PbF4 (I4/mmm): theory against experiment

Density. Calculations give 6.27 g/cm³ with optB86b-vdW, 6.4 g/cm³ with r²SCAN, 6.66 g/cm³ with r2SCAN+rVV10, 6.259 g/cm³ with rev-vdW-DF2, 6.101 g/cm³ with PBE+D3(BJ), 5.92 g/cm³ with HSE06, 6.47 g/cm³ with r2SCANh, 6.534 g/cm³ with r2SCAN+D3(BJ) and 5.49 g/cm³ with PBE. Experiment gives 6.7 g/cm³ (tetragonal, 298 K).

Lattice constant c. Calculations give 8.206 Å with PBE+D3(BJ). Measurements give 8.03 Å (diffraction), 8.028 Å and 8.064 Å (powder, Guinier-de Wolff X-ray diffraction).

Volume. Calculations give 14.69 Å³/atom with PET-MAD-S 1.6+D3(BJ) (machine-learned potential), 14.69 Å³/atom with r²SCAN, 14.16 Å³/atom with PBEsol+D3(BJ), 14.54 Å³/atom with r2SCANh, 17.1 Å³/atom with PBE, 15.88 Å³/atom with HSE06, 15 Å³/atom with optB86b-vdW, 16.11 Å³/atom with MACE-MPA-0+D3(BJ) (machine-learned potential), 14.12 Å³/atom with r2SCAN+rVV10, 15.35 Å³/atom with PET-OMat-S+D3(BJ) (machine-learned potential), 15.03 Å³/atom with rev-vdW-DF2, 14.75 Å³/atom with PET-OMAD-S+D3(BJ) (machine-learned potential), 15.42 Å³/atom with PBE+D3(BJ) and 13.2 Å³/atom with LDA. Measurements give 14.48 Å³/atom (diffraction).